formula & space group & case & functional & remark & result & observed \\
\hline
trigonal ZrSnSe$_{4}$ & P-3m1, #164 & - & r²SCAN+D3(BJ) & - & theoretical largest energy gap near the Fermi level 0.638 eV; theoretical energy gap between occupied and unoccupied states 0.638 eV & - \\
PbGeC2 & P-4m2 & neutral C vacancy, 32-atom cell & revPBE+D3(BJ) & - & theoretical largest energy gap near the Fermi level 0.364 eV; theoretical energy gap between occupied and unoccupied states 0.000 eV & - \\
orthorhombic AlSb & Cmc2$_{1}$, #36 & tellurium atom occupying an antimony lattice site, under +0.5% of biaxial strain in the (11-20) plane, 12.5% Te & PBEsol+D3(BJ) & - & theoretical largest energy gap near the Fermi level 0.789 eV; theoretical energy gap between occupied and unoccupied states 0.000 eV & undoped AlSb (cubic, F-43m): band gap = 1.62 eV (298 K) \\
hexagonal RbMgBO$_{3}$ & P6$_{3}$/mmc, #194 & neutral rubidium-site vacancy, 36-atom cell & GGA-PBEsol & doubtful: the moment doesn't fit the electron count, so bands are partly filled on this k-mesh & theoretical largest energy gap near the Fermi level 4.047 eV; theoretical energy gap between occupied and unoccupied states 0.000 eV & - \\
tetragonal KInTe$_{2}$ & I4/mcm, #140 & neutral tellurium-site vacancy, 32-atom cell & r²SCAN & - & theoretical largest energy gap near the Fermi level 1.062 eV; theoretical energy gap between occupied and unoccupied states 1.062 eV & - \\
monoclinic Al$_{2}$Se$_{3}$ & Cc, #9 & neutral aluminum-site vacancy (site 2 of 2), 30-atom cell & HSE06@PBE & doubtful & theoretical largest energy gap near the Fermi level 1.235 eV & undoped Al2Se3 (Cc): band gap = 3.1 eV \\
monoclinic WO3 & P21/c & - & HSE & - & theoretical largest energy gap near the Fermi level 2.391 eV; theoretical energy gap between occupied and unoccupied states 2.391 eV & band gap = 2.7 eV (n-type) \\
willemite-II Si$_{3}$N$_{4}$ & I-43d, #220 & - & HSE & - & theoretical largest energy gap near the Fermi level 5.509 eV; theoretical energy gap between occupied and unoccupied states 5.509 eV & Si3N4 (amorphous): band gap = 5.0 eV (approximate value) \\
GeSi2O6 & C2 & Ga substituting for Si, 1 in 8 & HSE & - & theoretical largest energy gap near the Fermi level 5.339 eV; theoretical energy gap between occupied and unoccupied states 0.350 eV; net magnetic moment of the simulation cell (spin only) 1 μ_B; largest local magnetic moment (spin contribution) 0.242 μ_B & - \\
monoclinic ZnCd$_{3}$S$_{4}$ & Cm, #8 & neutral sulfur antisite on the cadmium site (site 2 of 3), 32-atom cell & B3LYP & - & theoretical largest energy gap near the Fermi level 2.322 eV; theoretical energy gap between occupied and unoccupied states 2.322 eV & - \\
antifluorite K2PtCl6 & Fm-3m & Cs substituting for K, 1 in 8 & GGA-PBE & - & theoretical largest energy gap near the Fermi level 1.746 eV; theoretical energy gap between occupied and unoccupied states 1.746 eV & - \\
rhombohedral K$_{4}$ZnPAs & R3m, #160 & neutral phosphorus antisite on the arsenic site, 28-atom cell & HSE06@PBE & - & theoretical largest energy gap near the Fermi level 1.473 eV; theoretical energy gap between occupied and unoccupied states 1.473 eV & - \\
orthorhombic SnGeO$_{4}$ & Pmn2$_{1}$, #31 & neutral germanium-site vacancy, 24-atom cell & GGA-PBEsol & - & theoretical largest energy gap near the Fermi level 1.198 eV; theoretical energy gap between occupied and unoccupied states 0.000 eV & - \\
hexagonal CaGa$_{2}$P$_{2}$ & P6$_{3}$/mmc, #194 & neutral interstitial hydrogen, 30-atom cell & HSE06+D3(BJ) & - & theoretical largest energy gap near the Fermi level 0.673 eV; theoretical energy gap between occupied and unoccupied states 0.000 eV; largest local magnetic moment (spin contribution) 0.072 μ_B & - \\
FeScO3 & R32 & - & PBEsol0 & - & theoretical largest energy gap near the Fermi level 4.801 eV; theoretical energy gap between occupied and unoccupied states 4.801 eV; largest local magnetic moment (spin contribution) 3.947 μ_B & FeScO3 (R3c): ordered moment = 3.71 μB (for Fe, roughly, at 5 K) \\
hexagonal diamond Si & P63/mmc & neutral H interstitial, 36-atom cell & GFN1-xTB (tight binding) & - & theoretical largest energy gap near the Fermi level 0.258 eV; theoretical energy gap between occupied and unoccupied states 0.000 eV & undoped Si (4-layer polytype, P63/mmc): band gap = 1.2 eV (optical transmission) \\